{"compound": "hexagonal AuInNiPd3", "space_group": "P-6m2", "method": "PET-OMat-S (machine-learned potential)", "V/N [Å^3/atom]": 16.0}
{"compound": "rhombohedral ordered Mg0.25Cd0.75S0.25Te0.75", "space_group": "R3m", "method": "PET-OMat-S (machine-learned potential)", "Voigt–Reuss–Hill shear modulus [GPa]": 13.49, "Hill Young's modulus EH [GPa]": 36.11, "C11 [GPa]": 58.33, "C12 [GPa]": 27.84, "C13 [GPa]": 24.14, "C33 [GPa]": 66.31}
{"compound": "Ta2TiMoSi4", "space_group": "Pmm2", "method": "DFT-PBEsol", "V/N [Å^3/atom]": 15.1}
{"compound": "Ni2Se3", "space_group": "P21/m", "method": "MACE-MPA-0 (machine-learned potential)", "bulk modulus K [GPa]": 61}
{"compound": "tetragonal RhSi2Zn", "space_group": "P4/nmm", "system": "+1.5% uniaxial strain parallel to [010]", "method": "DFT-PBEsol", "density of states N(E) averaged over approximately EF ± 0.2 eV [states/eV per atom]": 0.300, "ΔE vs. the undeformed cell [meV atom⁻¹]": 1.232, "uniaxial stress (tension positive) [GPa]": 1.620}
{"compound": "trigonal BCaO5Sb", "space_group": "P3_121", "method": "mTASK", "remark": "doubtful", "harmonic average of the effective mass of holes over crystal directions [m0]": 1.611}
{"compound": "rhombohedral ordered Hf0.5Ti1.5CN", "space_group": "R-3m", "method": "DFT-r2SCAN", "heat of formation [eV atom⁻¹]": -1.49}
{"compound": "hexagonal OTi", "space_group": "P-62m", "system": "biaxially strained by +0.75% in the (0001) plane", "method": "PBEsol+DMFT", "calculated bandgap energy [eV]": 0.00}
{"compound": "orthorhombic Nb5Ni", "space_group": "Cmmm", "method": "MACE-MPA-0 (machine-learned potential)", "V/N [Å^3/atom]": 17.0, "lab value": "Nb5Ni (Fd-3m): volume = 16.44 Å³/atom (diffraction)"}
{"compound": "tetragonal Bi2ClLaO4", "space_group": "P4/mmm", "method": "DFT-HSE06", "me* [m0]": 0.30}
{"compound": "rhombohedral H3Li3MoO3", "space_group": "R3", "method": "DFT-PBEsol", "V/N [Å^3/atom]": 9.8}
{"compound": "monoclinic Cd7S5Se2", "space_group": "C2/m", "method": "DFT-r2SCAN", "calculated smallest direct gap [eV]": 0.660}
{"compound": "tetragonal Ag2Al3Mo2Ni", "space_group": "P4mm", "method": "SCAN", "net magnetic moment μ [Bohr magnetons per atom]": 0.21}
{"compound": "tetragonal Cu2I4Mg", "space_group": "I-42m", "method": "DFT (LDA)", "heat of formation [eV atom⁻¹]": -0.79}
{"compound": "tetragonal Al4IrRh3", "space_group": "P4/mmm", "system": "biaxially strained by -2% in the (110) plane", "method": "DFT-r2SCAN", "density of states N(E) averaged over approximately EF ± 0.2 eV [states/eV per atom]": 0.266, "ΔE vs. the undeformed cell [meV atom⁻¹]": 15.14, "direction-averaged in-plane stress σip (positive for tension) [GPa]": -9.551}
{"compound": "UO3", "space_group": "Pm-3m", "method": "DFT-PBEsol", "V/N [Å^3/atom]": 17.6, "lab value": "volume = 17.82 Å³/atom (diffraction)"}
{"compound": "tetragonal FK3O4Se", "space_group": "I4/mcm", "method": "DFT (LDA)", "heat of formation [eV atom⁻¹]": -1.85}
{"compound": "trigonal F6NiRh", "space_group": "P312", "method": "PET-OMat-S (machine-learned potential)", "C44 [GPa]": 47.48, "isotropic Poisson ratio (VRH)": 0.275, "vL (polycrystal) [km s⁻¹]": 4.880, "transverse wave speed cT in a polycrystalline solid [km s⁻¹]": 2.719, "θD^el [K]": 393.4}
{"compound": "PbMg2As2O8", "space_group": "R-3", "method": "LAK", "remark": "doubtful: it includes the strain energy of another functional's geometry", "heat of formation [eV atom⁻¹]": -2.06}
{"compound": "tetragonal AgMg2Sc", "space_group": "I4/mmm", "method": "PET-OMat-S (machine-learned potential)", "V/N [Å^3/atom]": 21.0}
{"compound": "trigonal ordered Ga0.875Al0.125Te0.125Se0.875", "space_group": "P3m1", "system": "-0.5% uniaxial strain parallel to [1-100]", "method": "r2SCAN+D3(BJ)", "ΔE vs. the undeformed cell [meV atom⁻¹]": 0.205, "uniaxial stress (tension positive) [GPa]": -0.468}
{"compound": "Ba6MgHg", "space_group": "I4/mmm", "method": "DFT-HSE06", "C33 [GPa]": 16.49, "C44 [GPa]": 8.24, "isotropic Poisson ratio (VRH)": 0.220, "vL (polycrystal) [km s⁻¹]": 2.297, "transverse wave speed cT in a polycrystalline solid [km s⁻¹]": 1.376, "θD^el [K]": 120.1}
{"compound": "tetragonal Ge2NpRh2", "space_group": "I4/mmm", "method": "DFT-HSE06", "density of states N(E) averaged over approximately EF ± 0.2 eV [states/eV per atom]": 0.314, "spin polarization ratio near the Fermi energy [%]": 4.64, "highest spin moment of any atom [μB]": 3.858}
{"compound": "CuAu-ordered CuInS2", "space_group": "P-4m2", "system": "-0.8% biaxial strain in the (001) plane", "method": "DFT-PBEsol", "V/N [Å^3/atom]": 20.7, "lab value": "unstrained CuInS2 (I-42d): volume = 21.22 Å³/atom (diffraction)"}